DFT results

Au5Ag intermetallic (P2/m, no. 10) was studied in r2SCAN, where its density of states within about 0.2 eV of the Fermi level equals 0.251 states/eV per atom.
Within LDA, CrPCl (P-6m2, no. 187) (at 4 GPa) is found to have a calculated band gap of 0.00 eV.
hafnium zirconium oxide (HfZrO4) (I41/a, no. 88) was studied in r²SCAN+SOC, where its calculated band gap equals 4.87 eV.
hawleyite (CdS) (+2% uniaxial strain along [111]) was studied in PBE+D3(BJ), where its energy relative to the unstrained cell equals 1.864 meV/atom and its uniaxial stress, positive in tension equals 1.323 GPa.
In2TeSe (R3m, no. 160) was studied in LDA (remark: doubtful: it includes the strain energy of another functional's geometry), where its formation energy equals -0.35 eV/atom.
Within PBEsol, Ga2NP (P3m1) (-3.6% biaxial strain in the (0001) plane) is found to have a lattice constant a of 3.376 Å, a lattice constant c of 5.946 Å, a density of 5.216 g/cm³, a mean distance to the nearest neighbour of 2.039 Å, a shortest distance from P to its first shell of neighbours of 2.225 Å and a longest distance from P to its first shell of neighbours of 2.352 Å.
Ca2HgB2O6 (R-3m, no. 166) was studied in PBEsol, where its mean electron effective mass equals 0.36 m_e.
When unstrained CaZrO3 (Pm-3m) is measured, the volume is 12.99 Å³/atom (diffraction). CaZrO3 (Cm) (-0.8% biaxial strain in the (010) plane) was studied in MACE-MPA-0 (machine-learned potential), where its volume equals 13.4 Å³/atom.
Within revPBE, NaNbSe2 (P63/mmc) is found to have a calculated band gap of 0.54 eV.
Within MACE-MPA-0 (machine-learned potential), ScB3O6 (C2, no. 5) is found to have a volume of 11.9 Å³/atom.
Within PBE, Sc4Zr2Ni2In (Immm) is found to have a formation energy of -0.33 eV/atom.
Pt2Ni2Ga3Al3 intermetallic (Pm, no. 6) was studied in PBE, where its formation energy equals -0.64 eV/atom.